Computed values

| Formula | Space group | System | Method | Remark | Result | experimental value |
|---|---|---|---|---|---|---|
| TaNbP2 | #187 | (11-20) slab, film thickness 8.3 Å | PBE | - | mean nearest-neighbour (NN) spacing 2.494 angstrom; distance between the top and bottom atomic planes of the slab 6.729 angstrom; minimum distance between any two atoms 2.462 angstrom | - |
| Ti3AlC | #221 | neutral Al monovacancy, 35 atoms per supercell | r²SCAN | - | density of states N(E) averaged over approximately EF ± 0.4 eV 0.649 states/eV per atom | - |
| MgCd2Te3 | Cm | - | LAK | - | me* 0.14 m_e | - |
| SbAsO4 | #11 | - | SevenNet-0+D3(BJ) (machine-learned potential) | - | volume per atom 15 A^3/atom | volume 14.65 Å³/atom (diffraction) |
| Cu3Al | Pmmn | (100) surface, 8.3 Å film | EAM (force field) | - | E_surf 1.2 J/m^2 | - |
| BiSb3O2S4 | - | sheet | SevenNet-l3i5 (machine-learned potential) | - | mixing enthalpy ΔH_mix with respect to Sb2OS2 and Bi2OS2 in the same 2D structure 17.46 meV atom⁻¹ | - |
| B4 magnesium monoxide | - | - | r²SCAN | - | theoretical band gap Eg 4.2 eV | MgO (cubic, Fm-3m): band gap 7.5 eV |
| HfTeH2 | P4/mmm | - | PBEsol | - | volume per atom 20 A^3/atom | - |
| Y2Sc2AlInN6 | #8 | - | LDA | doubtful: it includes the strain energy of another functional's geometry | enthalpy of mixing ΔH_mix from the C2/m end members Y2Sc3InN6 and Y2Al3InN6 39.57 meV atom⁻¹ | - |
| monteponite (cadmium monoxide) | - | (001) slab, film thickness 7.1 Å | SevenNet-0 (machine-learned potential) | - | E_surf 0.5 J/m^2 | CdO (Fm-3m): mean surface energy 0.5 J/m² (rough surface enthalpy from heat of dissolution of powder, heat of solution calorimetry) |
| β-tungsten monoboride | - | (001) slab, film thickness 9.3 Å | r²SCAN | doubtful: it includes the strain energy of another functional's geometry | E_surf 3.6 J/m^2 | - |
| Cs2LiSbCl6 | #123 | - | PBEsol | - | a 7.356 angstrom; c 5.269 angstrom; density 3.537 g/cm^3; mean nearest-neighbour (NN) spacing 2.821 angstrom; mean interatomic distance between lithium and its 6 nearest neighbouring atoms 2.615 angstrom | - |
| hexagonal nickel sulphide | - | (11-20) slab, film thickness 3.4 Å | LDA | - | electron work function 5.0 eV | - |
| Cs2AgYF6 | #225 | - | MS2 | - | theoretical largest eigenvalue gap in the neighborhood of the Fermi level 3.526 eV; theoretical HOMO-LUMO gap 3.526 eV | - |
| PtTe | R-3m | sheet, 2 layers | LDA | - | theoretical band gap Eg 0.0 eV | bulk PtTe (R-3m): band gap 0 eV (a metal, no gap) |
| NbS2 | - | neutral Nb vacancy in a sheet, 36-atom cell, Nb-rich | PET-MAD-S 1.6 (machine-learned potential) | - | E_form 4.3 eV | - |